Computed values

1. RhIr2S4 in C2/m: r²SCAN+rVV10 mass density 9.17 g/cm^3, energy relative to competing phases 26 meV atom⁻¹, atomization energy per atom 5.28 eV/atom, DOS at the Fermi level 0.19 per eV per atom
2. rock-salt RbI in Fm-3m, cubic: r²SCAN+rVV10 net spin moment 0.00 μ_B/atom
3. NiCa3P2 in Pnma, orthorhombic: r²SCAN+rVV10 average volume per atom 21.2 Å³/atom
4. VP2O7 in Fdd2: r²SCAN net spin moment 0.00 μ_B/atom
5. Ca3As2S6 in P-1, triclinic: HSE06 calculated direct band gap 2.79 eV
6. TaSiAs in P4/nmm: r²SCAN net spin moment 0.00 μ_B/atom
7. UZnO4 in P2/c, monoclinic: r²SCAN mass density 8.41 g/cm^3, energy relative to competing phases 36 meV atom⁻¹, atomization energy per atom 5.72 eV/atom
8. ScYCaO4 in Pnma, orthorhombic, oxygen vacancy: r²SCAN, against HSE06's band edges EC − ED of the O vacancy 0.80 eV
9. B2 ZrCo in Pm-3m, no spin: r²SCAN E_f -0.12 eV/atom; vs measured: ZrCo (Pm-3m): formation enthalpy -71.6 kJ/mol (298 K, direct synthesis calorimetry)
10. SiSbH in P-3m1, trigonal: r²SCAN+D4 net spin moment 0.00 μ_B/atom
11. CrMnBaCsN4 in Pbcm, orthorhombic: r²SCAN, for its lowest face γs 0.14 J m-2, ionisation energy (IE) for this crystal face 1.10 eV
12. Zr3Hf2RbN6 in P-3m1, trigonal: r²SCAN bulk modulus K 183 GPa
13. BaTa2O6 in P63/mcm: r²SCANh E_f -3.28 eV/atom
14. AlFeZr in Imma, orthorhombic: r²SCAN largest local moment 2.45 Bohr magnetons, volume magnetization μ0M 0.34 T, absolute DOS spin polarization at EF 1 %, energy change from FM to the most stable non-FM ordering 54 meV per magnetic atom
15. AlBeTi2 in P4/mmm, tetragonal: r²SCAN largest local moment 0.66 Bohr magnetons, volume magnetization μ0M 0.35 T, absolute DOS spin polarization at EF 13 %, energy change from FM to the most stable non-FM ordering 5 meV per magnetic atom
16. Hf8C3N4 in C2/m, monoclinic: r²SCAN E_f -1.53 eV/atom